When Ni2In-type Rb2S in P63/mmc is calculated with GGA-PBEsol, the lowest optical phonon at the zone centre (negative if imaginary) is 25.45 cm⁻¹, the mean electronic relative permittivity is 3.932, the long-wavelength refractive index (mean over directions) is 1.983 and the birefringence (extraordinary less ordinary index) is -0.050. When cubic Fe2Ni in Fd-3m is calculated with GGA-PBEsol, the density is 8.492 g/cm³, the mean distance to the nearest neighbour is 2.406 Å, the lattice constant a is 6.436 Å and the shortest distance from Ni to another atom is 2.668 Å. We ran HSE06@PBE on tetragonal Mg6CdZnO8 in P4/mmm (+1.5% (001) biaxial strain) and found that its theoretical smallest direct gap is 4.347 eV. We ran SCAN on cubic SrRuO3 in Pm-3m and found that its density of states within about 0.2 eV of the Fermi level is 0.233 states/eV per atom and its spin polarisation near the Fermi level is -79.58 %. When hexagonal ordered Hf0.5Ti0.5N in P-6m2 is calculated with PET-OMAD-S (machine-learned potential), the shear modulus (Hill average) is 148.8 GPa, the Young's modulus (Hill average) is 370.6 GPa, the elastic constant C11 is 467.3 GPa, the elastic constant C12 is 154.5 GPa, the elastic constant C13 is 105.6 GPa and the elastic constant C33 is 519.7 GPa. We ran r²SCAN on Pb2ScVO6 in Amm2 and found that its hole mass (harmonic mean over directions) is 0.593 m_e, its shear modulus (Hill average) is 36.69 GPa, its Young's modulus (Hill average) is 95.87 GPa, its Poisson's ratio (Hill average) is 0.307 and its longitudinal speed of sound in a polycrystal is 4.234 km/s. When rhombohedral ordered Sc0.8In0.2N in R-3m is calculated with PET-OMAD-S (machine-learned potential), the volume is 11.4 Å³/atom. We ran HSE06@PBE on an atomically thin sheet of W2MoS5Se and found that its theoretical band gap is 2.27 eV. When tetragonal NbFeCo3Cu3 in P-4m2 is calculated with GGA-PBE (remark: doubtful: it includes the strain energy of another functional's geometry), the energy of formation is 0.09 eV/atom. We ran CHGNet 0.3.0 (machine-learned potential) on monoclinic ZrGeO4 in P2/c and found that its volume is 12.7 Å³/atom. In experiments on ZrGeO4 (I41/a), the volume is 10.41 Å³/atom (diffraction). We ran MACE-MPA-0 (machine-learned potential) on MgNb2O6 in P42/mnm and found that its lowest optical phonon at the zone centre (negative if imaginary) is -114.4 cm⁻¹. We ran GGA-PBEsol on HfZrS4 in I-4m2 and found that its bulk modulus is 57 GPa. We ran SevenNet-l3i5 (machine-learned potential) on Sr2SnNbO6 in P4/mmm (remark: without LO-TO splitting) and found that its top optical phonon is 632 cm-1. When hexagonal AgCu2Co in P-6m2 is calculated with RPBE (remark: doubtful: it includes the strain energy of another functional's geometry), the energy of formation is 0.27 eV/atom. When orthorhombic ordered Ta5Ge1.5Si1.5 in Fmm2 is calculated with PET-OMat-S (machine-learned potential), the volume is 16.4 Å³/atom. We ran GGA-PBE on rhombohedral Ga2NAs in R3m (+0.75% shear deformation between [11-20] and [0001]) and found that its density of states within about 0.2 eV of the Fermi level is 0.143 states/eV per atom, its energy relative to the unstrained cell is 0.127 meV/atom and its shear stress is 0.311 GPa.